DFT results

InAuTi in P-4m2 by DFT-r2SCAN -> volume per atom 20.7 Å³ per atom
AlRe2B2 in Cmmm by r2SCAN+rVV10 -> volume per atom 10.5 Å³ per atom
perovskite ScPrO3 by DFT-r2SCAN -> volume per atom 13.1 Å³ per atom; vs experiment: volume = 13.01 Å³/atom (298 K, diffraction)
AuPt9As2Se6 in P1 by DFT-PBEsol -> volume per atom 18.4 Å³ per atom
Tm5Lu3O12 in R-3 by DFT-r2SCAN -> volume per atom 14.0 Å³ per atom
Zn3P2 in Ia-3 by DFT-r2SCAN -> volume per atom 18.3 Å³ per atom; vs experiment: Zn3P2 (P42/nmc): volume = 18.59 Å³/atom (diffraction)
Zn2Ni4CoSi8 in R-3m by DFT-r2SCAN -> volume per atom 13.1 Å³ per atom
Ag3AuGa4Te8 in Pc by r2SCAN+rVV10 -> volume per atom 30.0 Å³ per atom
Y2Mo3O12 in P-1 by DFT-r2SCAN -> volume per atom 13.5 Å³ per atom; vs experiment: Y2Mo3O12 (P-421m): volume = 16.54 Å³/atom (293 K, diffraction)
Bi2Pb3Te6 in C2/m by r2SCANh -> volume per atom 36.3 Å³ per atom
CaNaN in Pnma by DFT-r2SCAN -> volume per atom 16.5 Å³ per atom
K2Ag2ThSe4 in C2/m by r2SCAN+rVV10 -> volume per atom 27.2 Å³ per atom
Lu5Zr2TiN8 in C2/m by DFT-r2SCAN -> volume per atom 12.4 Å³ per atom
Os4SrB4 in P42/n by DFT-r2SCAN -> volume per atom 12.9 Å³ per atom
WIr2O6 in P42/mnm by r2SCAN+U -> volume per atom 11.0 Å³ per atom
SnRh2NiCu4O8 in P2/m by r2SCAN+U -> volume per atom 11.9 Å³ per atom